Computed values

Sr2MgSn (110) (Fm-3m, No. 225), film 8.5 angstroms in thickness by HISS => calculated bandgap 0.00 eV
Pd3NiSe4 (P4_2/m, No. 84), neutral Ni interstitial, 32 atoms per supercell by rVV10 (remark: doubtful: the average over energy may be far from the value at the Fermi level itself, and can even change the other way) => mean density of states in a window of roughly ±0.4 eV centred on EF 0.443 states/eV per atom
In4AsP3S4 (Cm) by MACE-MPA-0 (machine-learned potential) => Debye temperature from elastic wave velocities 258.3 K
Al2GeTe (I-42d), As substituting for Te, 1 in 10 by r2SCAN => a-axis lattice constant 5.953 angstrom, c 11.91 angstrom, average bond length at the dopant site (4 nearest neighbors) 2.498 angstrom, change in average atomic volume -1.405 %
LaPd4Ga (Cmmm, No. 65) by optB88-vdW => mean density of states in a window of roughly ±0.4 eV centred on EF 0.351 states/eV per atom
Ta4Os3Ru (C2, No. 5) by PET-MAD-S 1.6 (machine-learned potential) => speed of sound (shear waves, polycrystal) 2.252 km s⁻¹, Debye temperature from elastic wave velocities 297.5 K
MgLa2YO (P4/mmm, No. 123), neutral Mg vacancy, 40-atom supercell, elemental reference states by r²SCAN+SOC => ΔEf 2.02 eV
VIr3 (Pm-3m), Mg substituting for V, 25% Mg by LDA => mean density of states in a window of roughly ±0.4 eV centred on EF 0.725 states/eV per atom
ordered In0.5Al0.25Ga0.25Se (Pm, No. 6) by r2SCAN (remark: doubtful: it includes the strain energy of another functional's geometry) => E_f -0.63 eV/atom
Sc4Sb3AsO12 (R3m) by LDA (remark: doubtful: it includes the strain energy of another functional's geometry) => ΔH_mix relative to ScAsO3 (R3m) and ScSbO3 (R3m) 1.988 meV atom⁻¹
TiPt2S2Se4 (P-3m1), neutral Ti vacancy, 36-atom cell by r²SCAN+D3(BJ) => average outward displacement of the defect's nearest neighbors 0.070 angstrom, largest displacement of a host atom 0.213 angstrom
IrCo4Ag3 (P3m1), (11-20) surface, 6.7 Å film by PBEsol => magnetization M 0.94 μ_B/atom
Be12Fe (I4/mmm, No. 139), neutral Fe vacancy, 52 atoms per supercell by PBEsol => mean density of states in a window of roughly ±0.4 eV centred on EF 0.178 states/eV per atom
CaNiPN (P4/nmm, No. 129) by v2-sregTM => mean density of states in a window of roughly ±0.2 eV centred on EF 0.397 states/eV per atom
Na2Cu2CrTe4 (C2/m, No. 12) by r2SCAN => E_f -0.54 eV/atom
ordered Zr0.5Ti0.5AsSe (Imm2, No. 44) by PBEsol => calculated bandgap 0.00 eV
ordered Cs0.5K0.5NaTe (P2_1/m, No. 11) by r2SCAN => calculated bandgap 2.55 eV
hafnium(IV) selenide (HfSe2) (R-3m, No. 166) by HSE12 => calculated lowest direct band-gap energy E_dir 2.493 eV [expt.: HfSe2 (1T, P-3m1): smallest direct gap 2.02 eV (reflectivity)]
Rb2CdF2Cl2, (100) thin film, ca. 9 Å thick, in the ordered crystal's own setting, outermost Cd sites occupied by Zn by PBEsol => average distance from each atom to its closest neighbor 2.400 angstrom, thickness between the outermost atoms 7.089 angstrom, minimum distance d_min from a substitution site to any atom in the rest of the slab 2.034 angstrom
Zn5S2SeTe2 (I-4m2), (100) surface, 6.1 Å film by r2SCAN => surface energy per unit area 0.41 J/m²
Cs2MgI4 (I4/mmm, No. 139) by vdW-DF2 => bulk modulus B0 13 GPa
CaZnGe (P31m, No. 157), neutral Ca-on-Ge antisite defect (3-fold site), 27 atoms per supercell by PBEsol => mean density of states in a window of roughly ±0.4 eV centred on EF 0.312 states/eV per atom
TaMoN (P4/nmm) by LAK => mean density of states in a window of roughly ±0.4 eV centred on EF 0.222 states/eV per atom
MnGeSe4 (P2/m, No. 10), freestanding sheet, 1-layer-thick film by r²SCAN+rVV10 => E_f -0.37 eV/atom
Cu10Sn3 (P6_3/m, No. 176) by HISS => mean density of states in a window of roughly ±0.4 eV centred on EF 0.165 states/eV per atom
magnesium diiodide (MgI2) (R-3m, No. 166), freestanding sheet, 3L by r²SCAN+D3(BJ) => electron band mass 0.40 m_e
Ti6CN5 (P-3m1, No. 164) by PBEsol => mean density of states in a window of roughly ±0.4 eV centred on EF 0.368 states/eV per atom
Pd5Ni (R32, No. 155) by r²SCAN+rVV10 => mean density of states in a window of roughly ±0.4 eV centred on EF 1.249 states/eV per atom, degree of spin polarisation around EF -47.05 %, maximum site-projected spin moment 1.196 μ_B
CaCo2As2 (100) (P4/nmm, No. 129), film 8.1 angstroms in thickness by PBEsol => mean density of states in a window of roughly ±0.2 eV centred on EF 0.844 states/eV per atom, maximum site-projected spin moment 0.000 μ_B
CsBC4N4 (C2/c, No. 15), B-site Cd, on 1 of 4 sublattice sites by PBEsol => substitutional energy 5.22 eV
lanthanum orthoniobate (LaNbO4) (I4_1/a, No. 88), Nb-site Al, on 1 of 8 sublattice sites by HSE06 (remark: doubtful: the run may have ended in a false, metastable or unconverged electronic or spin state) => calculated largest Eg near the Fermi energy 4.066 eV, calculated HOMO-LUMO energy gap ΔEHL 0.000 eV [expt.: LaNbO4 (C2/c): optical gap 4.35 eV (from a fit that allows for excitons, at an unstated temperature, by diffuse reflectance, on a powder)]
Cd2Hg3Zn2Te7 (Cm, No. 8), Te-site Bi (site 3 of 7), on 1 of 21 sublattice sites by PET-OMat-S (machine-learned potential) => substitutional energy 1.33 eV